Ca2SnGeTe4 (P2/m) | LDA | volume 30 Å³ per atom
monoclinic K2PbHfTe4 (P2/m, monoclinic), at 1 gigapascals | r2SCAN | volume 34 Å³ per atom
monoclinic HgGa2PbBr4 (C2/m, monoclinic) | HISS+SOC | volume 32 Å³ per atom
orthorhombic PbZnS2 (Pmn21, orthorhombic) | HSE06 | volume 26 Å³ per atom
tetragonal Pb6SnSe7 (I4/mmm, tetragonal) | HSE06 | volume 29 Å³ per atom
2H-CrS2 (P63/mmc) | r²SCAN+rVV10 | volume 16 Å³ per atom
tetragonal GeSi4C5 (I-4m2, tetragonal) | r2SCAN | volume 11 Å³ per atom
tetragonal Cu2InBS4 (I-4, tetragonal) | r2SCAN | volume 17 Å³ per atom
Pb2Cd2S3Te (Pm) | SCAN+rVV10 | volume 29 Å³ per atom
tetragonal AlBP2 (P-4m2, tetragonal), (001) plane strained biaxially by -0.5% | PBEsol | volume 16 Å³ per atom
K4IBrCl2F4 (Amm2), -1.5% biaxial strain in the (001) plane | PET-OMAD-S (machine-learned potential) | volume 23 Å³ per atom
rhombohedral NaBa2CsCl6 (R3, rhombohedral) | r2SCAN | volume 37 Å³ per atom
orthorhombic AlInSbBi (Pmm2, orthorhombic) | LDA | volume 33 Å³ per atom
tetragonal FeNi2HgN (P4/mmm, tetragonal) | LDA | volume 11 Å³ per atom
Sc2InN3 (P-3m1), -3.6% biaxial strain in the (0001) plane | PBEsol | volume 11 Å³ per atom
monoclinic RbSnInBr4Cl2 (C2, monoclinic) | LDA | volume 34 Å³ per atom
YSc3Pd4 (P4/mmm) | r2SCAN | volume 19 Å³ per atom
monoclinic Ba2La2Te3S (Cm, monoclinic) | PBEsol | volume 34 Å³ per atom
Cu5Ge (R32) | r2SCAN | volume 12 Å³ per atom
CsCl-type RhIn, (110) plane strained biaxially by +1.6% | LDA | volume 16 Å³ per atom [measured: unstrained RhIn (Pm-3m): volume 16.32 Å³/atom (diffraction)]
rhombohedral In3Ga2AsSb4 (R3m, rhombohedral) | PBEsol | volume 31 Å³ per atom
α-V2O5 (Pmmn, orthorhombic) | HSE06 (remark: doubtful: it relaxed to a cell whose proportions differ from the given one's by over 8%) | volume 14 Å³ per atom [measured: volume 12.91 Å³/atom (diffraction)]
KY2FeO6 (R-3) | PBEsol | volume 14 Å³ per atom
tetragonal MgZnSn2As4 (I-4, tetragonal), (100) plane strained biaxially by +1% | r2SCAN | volume 27 Å³ per atom
In2Ga2SbAs3 (P3m1) | HISS+SOC | volume 27 Å³ per atom
tetragonal Pd3FeCu2 (P4/mmm, tetragonal) | r2SCAN | volume 13 Å³ per atom
monoclinic Sr2CaFe3Si6 (C2/m, monoclinic) | PBEsol | volume 18 Å³ per atom
HfAuAgZn (Imm2) | PBEsol | volume 17 Å³ per atom
La2Ge2Se (R-3m) | r²SCAN+SOC | volume 26 Å³ per atom
orthorhombic Ca3SSe2 (Immm, orthorhombic) | PBEsol | volume 24 Å³ per atom
tetragonal RuRh3Pt4 (P4/mmm, tetragonal) | PBEsol | volume 14 Å³ per atom
trigonal BaSr2ZrAl2O9 (P-3m1, trigonal), (0001) plane strained biaxially by -0.5% | HSE12+SOC | volume 12 Å³ per atom